Experimentally, Co3O4 (Fd-3m) has a shear modulus of 83.7 GPa (polycrystal, 295 K, resonant ultrasound spectroscopy), a Young's modulus of 219 GPa (polycrystal, 295 K, resonant ultrasound spectroscopy) and a Poisson's ratio of 0.308 (polycrystal, 295 K, resonant ultrasound spectroscopy). According to RPBE, Co3O4 (Fd-3m) has an aggregate shear modulus of 81.1 GPa, an effective isotropic Young modulus Y of 213 GPa, an effective isotropic Poisson ratio of 0.311, an elastic tensor component C$_{11}$ of 276 GPa, an elastic tensor component C$_{12}$ of 142 GPa and an elastic tensor component C$_{13}$ of 142 GPa.
In the lab, Te (P3121) shows a band gap of 0.33 eV (0 K). At the G0W0 from PBE level, trigonal Te (P3121) (on the r2SCAN+rVV10 structure) shows a computed band gap of 0.40 eV.
At the DFT-PBE level, Ce$_{3}$Ga$_{3}$Ge$_{2}$O$_{10}$S$_{3}$ (P$\bar{6}$2c) shows a spin contribution to the Ce magnetic moment of 0.92 Bohr magnetons.
Experimentally, PbMoO4 (I41/a) has a volume of 14.90 Å³/atom (diffraction). At the DFT-HSE06 level, wulfenite (lead(II) molybdate) (I4$_{1}$/a) shows a mean atomic volume of 15.1 Å^3/atom.
At the BLYP level, ulexite (NaCaB$_{5}$O$_{6}$(OH)$_{6}$·5H$_{2}$O) shows an incompressibility of 26 GPa.
According to DFT-r2SCAN, A15 Cr$_{3}$Ir has an enthalpy of formation of -0.04 eV atom⁻¹.
Experimentally, KF (Fm-3m) has an electronic permittivity of 1.85. According to revPBE+D3, KF (potassium fluoride) (Fm$\bar{3}$m) has an electronic dielectric constant of 1.94.
In experiments on CaMoO4 (I41/a), the volume is 12.98 Å³/atom (diffraction). At the BEEF-vdW level, scheelite-type calcium molybdate shows a mean atomic volume of 13.7 Å^3/atom.